First-principles data

pyrite-type SnO2 (Pa-3) by vdW-DF-C09 → theoretical widest gap near the Fermi level 0.819 eV, theoretical gap between filled and empty levels 0.819 eV; vs experiment: SnO2 (rutile, P42/mnm): band gap 3.7 eV
AuO<sub>3</sub>Sc (Cmmm, No. 65), neutral antisite scandium on the gold sublattice (site 1 of 2), 30-atom cell by r2SCAN+D3(BJ) → theoretical widest gap near the Fermi level 1.696 eV, theoretical gap between filled and empty levels 1.696 eV
alpha-beryllia, substitutional platinum on the beryllium site, 1 in 18 by r2SCANh → theoretical widest gap near the Fermi level 2.345 eV, theoretical gap between filled and empty levels 1.952 eV, net spin moment of the cell 2 μB, largest spin moment on one atom 1.299 μB; vs experiment: undoped BeO (wurtzite, P63mc): band gap 10.6 eV
Cd<sub>4</sub>S<sub>3</sub>Te (P-4m2, No. 115) by DFT (PBEsol) → theoretical widest gap near the Fermi level 0.483 eV, theoretical gap between filled and empty levels 0.483 eV
K2UF6 (P-62m) by M11 (remark: doubtful) → theoretical widest gap near the Fermi level 9.453 eV
Br<sub>6</sub>InNaSr<sub>2</sub> (R3, No. 146), neutral vacant strontium site (site 2 of 2), 30-atom cell by DSH (remark: doubtful) → theoretical widest gap near the Fermi level 2.398 eV
BiAlO3 (P4mm), Hg substituting for Al, 1 in 8 by optB86b-vdW → theoretical widest gap near the Fermi level 1.897 eV, theoretical gap between filled and empty levels 0.000 eV
disilver trioxide (Fdd2, No. 43) by hybrid DFT (HSE06) → theoretical widest gap near the Fermi level 1.759 eV, theoretical gap between filled and empty levels 1.759 eV